First-principles data

Q: What does GLLB-SC give for Li₅PS₄Cl₂ in Amm2, orthorhombic (biaxially strained by +1% in the (001) plane, cell otherwise fixed)?
A: The hole eff. mass (directional harmonic avg.) is 1.716 m_e.

Q: What does HSE give for Ga₂AlN₃ in P3m1, trigonal (P3m1 atomic arrangement with 17% mixed pairs)?
A: The computed band-gap energy is 3.68 eV.
Measurements on Ga2AlN3 (alloy, P63mc) find a band gap of 4.09 eV (film, photoluminescence peak).